Calculated properties

Formula & Symmetry & Method & Mean atomic volume [Å³ per atom] & measured \\
\hline
CsNaPdI$_{2}$Br$_{4}$ & I$\bar{4}$m2 & PET-MAD-S 1.6 (machine-learned potential) & 34.5 & - \\
Ni3Fe & I4/mmm & MEAM (force field) & 11.2 & Ni3Fe (Pm-3m): volume 11.14 Å³/atom (diffraction) \\
tantalum titanium vanadium carbide (Ta$_{2}$TiVC$_{4}$) & C2/m & PBEsol & 10.2 & - \\
ordered Pb2SnSe0.5S0.5Te2 & Cm, #8 & PBEsol & 30.4 & - \\
Ni6AlBi intermetallic & Pmm2 & MACE-MPA-0 (machine-learned potential) & 12.6 & - \\
potassium thallium iodide (KTlI$_{2}$) & P4/mmm & PBE & 40.1 & - \\
In$_{2}$GaAl$_{3}$Sb$_{2}$As$_{4}$ & Cm & PBEsol & 26.5 & - \\
GeC$_{7}$ & P$\bar{4}$3m & LDA & 7.0 & - \\
lanthanum platinum oxide (La$_{2}$PtO$_{4}$) & I4/mmm & MACE-MPA-0 (machine-learned potential) & 15.5 & - \\
La$_{2}$AlRu$_{3}$ intermetallic & R$\bar{3}$m & PBE & 19.3 & - \\
CuAl$_{6}$ intermetallic & C2/m & PBE & 15.7 & - \\
WMo2 & Fmmm & PBE & 16.0 & - \\
tantalum niobium nitride (TaNb$_{2}$N$_{3}$) & P$\bar{6}$2m & PET-OMat-S (machine-learned potential) & 10.9 & - \\
tin germanide (Sn$_{3}$Ge$_{5}$) & R3 & GFN1-xTB (tight binding) & 23.9 & - \\
Sc$_{3}$InGa$_{2}$Al$_{2}$O$_{12}$ & R3 & MACE-MPA-0+D3(BJ) (machine-learned potential) & 10.4 & - \\
LiFeSTe & P3m1 & LDA & 18.6 & - \\